First-principles data

r2SCAN predicts that Mg2Pd [#139] has a formation energy of -0.51 eV atom⁻¹.
r2SCAN gives TlPb2Sb [#129] a formation energy of 0.03 eV atom⁻¹.
r2SCAN gives SrOBr2 [R3m] a formation energy of -1.72 eV atom⁻¹.
r2SCAN gives KZn2(BO3)Cl2 [#155] a formation energy of -2.04 eV atom⁻¹.
r2SCAN predicts that HfCo2Ge2 [I4/mmm] has a formation energy of -0.33 eV atom⁻¹.
r2SCAN predicts that CuSi4P3 [#25] has a formation energy of -0.19 eV atom⁻¹.
r2SCAN predicts that MgCuSn [#129] has a formation energy of -0.13 eV atom⁻¹.
r2SCAN gives BaZrTeO6 [#149] a formation energy of -2.53 eV atom⁻¹.
PBE predicts that Sr5HgGe2 [#140] has a formation energy of -0.51 eV atom⁻¹.
optB86b-vdW predicts that NaZnP [Pnma] has a formation energy of -0.43 eV atom⁻¹.
r2SCAN gives Ti2TcRu [P4/mmm] a formation energy of -0.70 eV atom⁻¹.
r2SCAN gives BaRe2O8 [#146] a formation energy of -2.16 eV atom⁻¹.
r2SCAN+rVV10 gives Na2AgAsCl6 [#146] a formation energy of -1.30 eV atom⁻¹.
In the lab, CaSiO3 (P-1) shows a formation enthalpy of -1635 kJ/mol (triclinic). r2SCAN predicts that wollastonite (CaSiO3) [P-1] has a formation energy of -3.28 eV atom⁻¹.
r2SCAN+rVV10 predicts that Rh3Te4 [#64] has a formation energy of -0.36 eV atom⁻¹.
HSE06 gives Ca3MoO6 [#14] a formation energy of -2.71 eV atom⁻¹.
r2SCAN+rVV10 predicts that Li2TiCl6 [#162] has a formation energy of -1.96 eV atom⁻¹.
In the lab, FeB (Pnma) shows a formation enthalpy of -71.2 kJ/mol, or -0.369 eV/atom (powder, 298 K). r2SCAN predicts that FeB [P-6m2] has a formation energy of 0.06 eV atom⁻¹.
r2SCAN gives SnMoO3F2 [P1] a formation energy of -2.18 eV atom⁻¹.
r2SCAN gives NaLaGe2O6 [#31] a formation energy of -2.32 eV atom⁻¹.
r2SCAN predicts that Na2Zn2O3 [#12] has a formation energy of -1.56 eV atom⁻¹.
r2SCAN predicts that VMoP2 [P-6m2] has a formation energy of -0.79 eV atom⁻¹.
HSE06 predicts that Ba2PtHfO6 [#225] has a formation energy of -2.51 eV atom⁻¹.
r2SCAN predicts that LaNiGe [#109] has a formation energy of -0.77 eV atom⁻¹.
r2SCAN gives SrBi2 [#63] a formation energy of -0.70 eV atom⁻¹.
r2SCAN predicts that vuagnatite (CaAlSiO4(OH)) has a formation energy of -2.94 eV atom⁻¹.
r2SCAN predicts that BiScO4 [#15] has a formation energy of -2.09 eV atom⁻¹.
r2SCAN gives CsKSnF4 [#62] a formation energy of -2.74 eV atom⁻¹.
r2SCAN+rVV10 predicts that CsMg2BiTe [#107] has a formation energy of -0.87 eV atom⁻¹.
r2SCAN gives Tl2I3Br [#107] a formation energy of -0.58 eV atom⁻¹.
r2SCAN gives Pt4SnB2 [#140] a formation energy of -0.21 eV atom⁻¹.
r2SCAN+U gives LiNi2FeO4 [P4/mmm] a formation energy of -1.53 eV atom⁻¹.